DFT results

h-boron nitride, uniaxially strained by +2.4% along [11̄00] | rev-vdW-DF2 | theoretical min. direct gap: 3.433 eV [experimental value: BN (hexagonal layered, P63/mmc): smallest direct gap = 6.36 eV (film, 300 K, photocurrent excitation spectroscopy)]
Zr₃GeO₈ (I4̄2m), +1.6% (001) biaxial strain | PBE | theoretical min. direct gap: 4.061 eV
zinc aluminate (Fd3̄m), cell parameters taken from ZnGa₂O₄ | HSE03 | theoretical min. direct gap: 4.943 eV
Ba₂HfZrO₆ (P4/mmm) | HSE06@PBE | theoretical min. direct gap: 5.234 eV
SnSi₅C₆ (Cm) | HSE06@PBE | theoretical min. direct gap: 2.367 eV
CdB₂I₈ (P3̄m1), cell parameters taken from ZnB₂I₈ | HSE06@PBE | theoretical min. direct gap: 1.244 eV
rhombohedral barium titanate | PBEsol0 | theoretical min. direct gap: 4.761 eV [experimental value: BaTiO3 (tetragonal, P4mm): smallest direct gap = 3.13 eV (single crystal, 298 K, from k^2 extrapolation, optical absorption edge)]
ScPb₂NbO₆ (P4/mmm) | mBJ | theoretical min. direct gap: 1.952 eV [experimental value: ScPb2NbO6 (alloy, Pm-3m): band gap = 3.2 eV (optical absorption edge)]